Calculated properties

formula	space group	case	experimental value	theory	remark	result
ZrTaC2	R-3m	-	-	anisotropic Eliashberg theory in PBEsol, with spin-orbit coupling	-	anisotropic Migdal–Eliashberg critical temperature Tc with spin–orbit coupling (SOC) 2.8 K
KPtAg	Imma	-	-	the Boltzmann equation for a metal (on r²SCAN's electron-phonon coupling, with PBEsol's spin-orbit correction)	-	r2SCAN electron mean free path at 300 K, including any spin-orbit correction 10.7 nm; phonon-limited electrical resistivity at 300 K (r2SCAN, including any spin-orbit correction) 45.66 uOhm cm; 300 K resistivity of 8-nm-wide square nanowires from r2SCAN, corrected for spin-orbit interaction where applicable 48.9 uOhm cm; electron Drude lifetime τD at T = 300 K from r2SCAN, with spin–orbit correction if any 18.0 fs; resistivity anisotropy ρ_max/ρ_min 2.67; phonon-limited resistivity along the most conductive direction at 300 K 30.35 uOhm cm
Ni₅Mn₂Ge	Pbam	(041) facet	-	r²SCAN	-	γ_surf 1.8 J/m^2
NiMnO₃H	Cmc2₁	-	-	r²SCAN, for one domain at 0 K	-	absolute c-axis piezoelectric strain coefficient d33 2.8 pC/N
Ga₂Pd₂Ca₃	Pbcm	(210) facet	-	GGA-PBEsol	-	γ_surf 0.9 J/m^2
Co₁₇Y₂	R-3m	-	-	r²SCAN	-	formation energy from the elements -0.1 eV per atom
In₂Mg₂Te₅	C2	-	-	r²SCAN	-	ion-clamped dielectric constant (r²SCAN) 6.95
Ho11Ni4Al9	Cmmm	-	-	r²SCAN	-	bulk modulus K 78 GPa
BN	F-43m	-	highest zone-centre phonon 1056 cm⁻¹ (zinc blende (cubic), Raman scattering)	r²SCAN	-	ω_max(Γ) without LO-TO splitting 1044 cm⁻¹; wavenumber of the most intense Raman band in the 700–1400 cm⁻¹ region 1044 cm⁻¹; Raman scattering efficiency of the strongest peak in the 700–1400 cm⁻¹ range 72.0 10⁻⁹ per cm and steradian; peak area of the strongest Raman mode in the 700–1400 cm⁻¹ region normalized to the area of the entire spectrum 100 %; total Raman dS/dΩ (non-LO modes, 700–1400 cm⁻¹) 72.0 10⁻⁹ per cm and steradian
CaV2(PO4)2F2	C2	-	-	r²SCAN+U	without scattering by spins	κph,a (300 K, r2SCAN+U BTE) 1.55 W/(m K); κ_lat,b (300 K, BTE, r²SCAN+U) 1.58 W/(m K); lattice thermal conductivity along the c axis at 300 K (BTE, r2SCAN+U) 1.52 W/(m K); maximum directional κL at 300 K from the r2SCAN+U phonon Boltzmann transport equation 1.73 W/(m K); κl,avg (300 K, isotopically pure, BTE, r²SCAN+U) 1.59 W/(m K)
Ru₃Hf₂Y	P4/mmm	-	-	Meep, on r²SCAN	-	image contrast of the mask's dense lines 93.5 %; reticle-induced offset in best focus between two pitches 6.5 nm
GaCoZr	P-62m	-	-	r²SCAN	the magnetic order is undecided	largest atomic magnetic moment 0.98 μ_B; Js 0.07 T; absolute value of the spin polarization at EF 6 %; E(lowest non-FM order) − E(FM) -27 meV per magnetic atom
AlAcO₃	Pm-3m	-	-	HSE06	-	calculated electronic band gap 5.6 eV
Ga₅Sb₃S₃	Pmm2	-	-	r²SCAN+rVV10	-	volumetric mass density 4.63 g/cc; signed distance to the hull of all other phases (positive above) 93 meV/atom; cohesive energy per atom 3.38 eV per atom
spinel Mg₂GeO₄	-	(211) facet	-	r²SCAN	-	γ_surf 1.9 J/m^2
Bi2TiO5	Cmc21	-	-	r²SCAN	-	κph,a (300 K, r2SCAN BTE) 1.12 W/(m K); κL along b at 300 K (r2SCAN, phonon BTE) 1.33 W/(m K); κph ∥ c (300 K, BTE, r2SCAN) 1.56 W/(m K); mean free path above which phonons carry half of the heat at 300 K (Boltzmann transport, r²SCAN) 5.2 nm; average lattice thermal conductivity κL at 300 K without isotope scattering (Boltzmann transport equation, r2SCAN) 1.34 W/(m K); four-phonon scattering fraction for heat-carrying modes at 300 K from the Boltzmann transport equation with r2SCAN 20.5 %